## MgZnSSe [P3m1], +3% biaxial strain in the (0001) plane
PBE results
lattice parameter along the a axis: 4.154 Å
cell length c: 6.504 Å
crystal density: 3.429 g/cc
mean nearest-neighbor separation: 2.477 Å
smallest first-neighbour distance of selenium: 2.483 Å
maximum first-shell bond length around selenium: 2.559 Å

## TiHfCN [P4/mmm], +0.75% biaxial strain in the (001) plane
MACE-MPA-0 (machine-learned potential) results
strain energy per atom: 2.523 meV/atom
mean in-plane stress (negative in compression): 4.804 GPa

## NiAs-type NiS, biaxial ε$_∥$ = -1.2%, (11$\bar{2}$0) plane
PBEsol results
remark: doubtful
average v$_F$: 3.542 10⁵ m/s

## Cu$_6$InAuS$_4$ [R$\bar{3}$], biaxial ε$_∥$ = -1%, (10$\bar{1}$0) plane
PBEsol results
remark: doubtful: the cells may differ in a second way, such as a distortion that only some of them made, so their differences needn't come from the stated change
atomic volume: 15.9 Å³ per atom

## Pb$_2$TeS [R$\bar{3}$m], biaxial ε$_∥$ = +1.5%, (0001) plane
r²SCAN results
lowest optical phonon frequency at Γ (imaginary shown as negative): -35.04 cm^-1

## Hf$_2$Ta$_5$C$_7$ [I4/mmm]
SevenNet-0 (machine-learned potential) results
C$_{44}$: 97.73 GPa

## zinc-blende GeC, +3.6% [111] uniaxial strain
PBE results
lowest optical phonon frequency at Γ (imaginary shown as negative): 595.8 cm^-1
ε$_∞$ (isotropic average): 8.421
directionally averaged long-wavelength refractive index: 2.902
refractive index difference n$_e$ − n$_o$: 0.130

## SiGeF8 [C2/m]
PBE+D3(BJ) results
remark: doubtful
atomic volume: 12.3 Å³ per atom

## InB$_2$AlN$_4$ [P$\bar{4}$m2]
PBEsol results
remark: without LO-TO splitting
highest Γ-point phonon frequency: 1012 cm^-1

## GaAlSb$_2$ [Cm], -1.5% [010] uniaxial strain
HSE06@PBE results
calculated band-gap energy: 1.21 eV

## CdCoF$_4$ [Cmmm]
HSE06 results
highest spin magnetic moment among all atomic sites: 2.785 Bohr magnetons

## periclase (MgO), biaxial ε$_∥$ = +1.6%, (111) plane
PBE results
calculated minimum direct band gap: 4.138 eV
observed: unstrained MgO (Fm-3m): band gap 7.8 eV

## Pb$_2$Ge$_3$Si$_7$ [Cm]
TPSS results
near-Fermi-level density of states (DOS, window half-width ≈ 0.4 eV): 0.234 states/eV per atom

## CaAl2 [P6/mmm], started as P6/mmm
PET-MAD-S 1.6 (machine-learned potential) results
arithmetic mean of the Voigt and Reuss shear moduli: 38.99 GPa
aggregate Young's modulus Y (VRH): 91.67 GPa
C$_{11}$: 133.5 GPa
C$_{12}$: 21.25 GPa
C$_{13}$: 32.08 GPa
C$_{33}$: 42.88 GPa
observed: CaAl2 (Fd-3m): Young's modulus 85.5 GPa (nanoindentation)

## ScAlTe$_2$H$_2$ [Pmm2]
PBEsol results
ΔH$_f$: -0.41 eV atom⁻¹

## moissanite-6H (SiC), [11$\bar{2}$0]–[0001] shear strain: +1.8%
GFN1-xTB (tight binding) results
harmonic mean of the directional hole effective masses: 1.005 m₀
strain energy per atom: 1.331 meV/atom
σ$_{shear}$: 2.094 GPa
observed: unstrained SiC (6H, P63mc): hole mass 1 m_e